r²SCAN+rVV10 gives In1 Mg1 Nb1 Ru1 (space group F-43m, no. 216) a modulus of rigidity (G) of 53 GPa and an elastic modulus of 142 GPa. r²SCAN+rVV10 predicts that a Be6 Sn1 Te8(001) slab (space group P-42m, no. 111) has an ionization potential (IP) of 5.12 eV. r²SCAN+rVV10 gives O8 Pb1 Sn1 W2 (space group C2, no. 5) a magnetization M of 0.00 μ_B/atom. r²SCAN+rVV10 predicts that Cd1 In2 Sn1 (space group P4/mmm, no. 123) has a current spin polarization (I<sub>maj</sub> − I<sub>min</sub>)/(I<sub>maj</sub> + I<sub>min</sub>) of 0.00 %, an rms Fermi velocity of 14.09 10⁵ m/s, a lowest Drude plasma frequency in any crystal direction of 9.08 eV, a ρ<sub>0λ</sub> of 8.5 10⁻¹⁶ Ω m², a best-axis resistivity scaling figure of merit ρ<sub>0</sub> × λ of 8.4 10⁻¹⁶ Ω m² and a resistivity × electron MFP, worst axis of 8.5 10⁻¹⁶ Ω m². HSE06, on the structure from r²SCAN+U, of the electrons alone, at long wavelengths gives Ca1 Fe2 Na3 O12 P3 (space group C2/c, no. 15) a refractive index of 1.637 and a birefringence δ of 0.026. r²SCAN+U gives Ba1 Cu6 O4 (space group I4<sub>1</sub>22, no. 98) a magnetization M of 0.00 μ_B/atom. DFT-r2SCAN gives the (121) surface of BeZnSnGeAs4 (space group I-4) a specific surface energy of 0.87 J m-2. isotropic Eliashberg theory in r²SCAN gives Sc3AlN (space group Pm-3m) a r2SCAN superconducting transition temperature from isotropic Eliashberg theory including any spin-orbit correction of 0.0 K. DFT-r2SCAN predicts that ordered In<sub>0.5</sub>Al<sub>0.5</sub>N (space group Pna2<sub>1</sub>, no. 33) has a ρ<sub>calc</sub> of 5.54 g/cm³, a formation energy with respect to competing phases of 14 meV per atom and an E<sub>coh</sub> of 4.74 eV/atom. r²SCAN+D4 with independent particles and HSE06's gap predicts that orthorhombic germanium(II) sulfide has a polarization anisotropy of the absorption onset of 0.61 eV, a theoretical maximum solar cell efficiency for a film 500 nm thick of 14.9 %, an independent-particle electronic dielectric constant of 10.01 and an absorption coefficient at 589 nm of 0.42 per μm. In experiments on it, the electronic permittivity is 14.8 (along c). DFT-r2SCAN predicts that gadolinium disilicate (space group C2/m, no. 12) (remark: without LO-TO splitting) has a highest-frequency Γ mode without LO–TO splitting of 1064 1/cm. DFT-r2SCAN gives GaSi2PO2N4 (space group P1) a mean atomic volume of 11.9 Å³ per atom. DFT-HSE06 predicts that FeRu3Si6 (space group Pbcn) has a computed minimum direct energy gap of 1.30 eV. DFT-r2SCAN gives a Gd6 O12 W1(0001) slab (space group R-3, no. 148) an ionization potential (IP) of 5.83 eV. DFT-PBEsol gives B7 C5 Li6 (space group P-62m, no. 189) a ρ<sub>calc</sub> of 2.11 g/cm³, a formation energy with respect to competing phases of 72 meV per atom and a total density of states (TDOS) at E<sub>F</sub> of 0.12 per eV per atom. DFT-r2SCAN gives B20 RuGe (space group P213) a magnetization M of 0.00 μ_B/atom. DFT-r2SCAN predicts that B1 Be1 O3 (space group P2<sub>1</sub>/c, no. 14) has a modulus of rigidity (G) of 40 GPa and an elastic modulus of 103 GPa. r²SCAN+rVV10 gives La1 O3 Sr2 (space group C2/m, no. 12) a ρ<sub>calc</sub> of 5.92 g/cm³, a formation energy with respect to competing phases of 32 meV per atom, an E<sub>coh</sub> of 5.82 eV/atom and a total density of states (TDOS) at E<sub>F</sub> of 0.18 per eV per atom. r²SCAN+rVV10 gives a Cs2 P7 Tl1(22-1) slab (space group Cc, no. 9) a specific surface energy of 0.23 J m-2. DFT-PBEsol gives In1 Mo1 Sc2 Ti2 (space group P4/mmm, no. 123) a mean atomic volume of 18.9 Å³ per atom. r²SCANh gives rock salt cadmium(II) selenide a clamped-ion dielectric permittivity ε(∞) of 9.01, a lowest zone-center optical phonon frequency of 90 1/cm and a highest Γ-point phonon frequency including LO–TO splitting of 182 1/cm. Measurements on CdSe (P63mc) find an electronic permittivity of 6.2. DFT-r2SCAN predicts that dimagnesium silicate (space group Cmc2<sub>1</sub>, no. 36) has a lattice thermal conductivity κ<sub>a</sub> at room temperature from r2SCAN BTE calculations of 14.03 W/m-K, a lattice contribution to the thermal conductivity along b at room temperature (Boltzmann transport, r2SCAN meta-GGA) of 6.77 W/m-K, a lattice thermal conductivity along the c axis at room temperature (BTE, r2SCAN) of 9.03 W/m-K, a mean free path above which phonons carry half of the heat at room temperature (Boltzmann transport, r²SCAN) of 18.9 nm, a lattice contribution to the thermal conductivity at room temperature (directional average, single isotope per element, r2SCAN + BTE) of 10.06 W/m-K and a four-phonon contribution to the total scattering rate of heat-carrying phonons at room temperature (BTE, r2SCAN) of 8.3 %. Experiment gives Mg2SiO4 (forsterite, Pnma) a thermal conductivity of 3.3 W/(m K) (ceramic) and a thermal conductivity of 5.12 W/(m K). r²SCAN+rVV10 gives a caesium lead fluoride(100) slab (space group P4mm, no. 99) a specific surface energy of 0.23 J m-2. DFT-r2SCAN predicts that Ag1 Co1 Ni1 O4 (space group P2/m, no. 10) has a mean atomic volume of 11.7 Å³ per atom. DFT-r2SCAN predicts that Ga7 N6 (space group R3m, no. 160) has a heat of formation of -0.57 eV/atom. r²SCAN+U predicts that NiPdO2 (space group Pmna) has a magnetization M of 0.00 μ_B/atom. DFT-r2SCAN predicts that TiV5Si2 (space group P-4m2) has a ρ<sub>calc</sub> of 5.63 g/cm³, a formation energy with respect to competing phases of 63 meV per atom, an E<sub>coh</sub> of 5.14 eV/atom and a total density of states (TDOS) at E<sub>F</sub> of 1.23 per eV per atom. DFT-HSE06 predicts that Be5 N6 Si2 (space group C222, no. 21) has a mean atomic volume of 7.5 Å³ per atom. DFT-r2SCAN gives ZnSi4C4 (space group P-3m1) a magnetization M of 0.00 μ_B/atom. DFT-r2SCAN gives AgAlSi2As4 (space group I-4) a heat of formation of -0.18 eV/atom. DFT-HSE06 predicts that Mg1 Nb2 O8 Tl4 (space group C2/m, no. 12) has a computed band gap of 3.13 eV. r²SCAN+rVV10 gives Ag1 I1 Mo1 O6 (space group P-42<sub>1</sub>m, no. 113) a magnetization M of 0.00 μ_B/atom.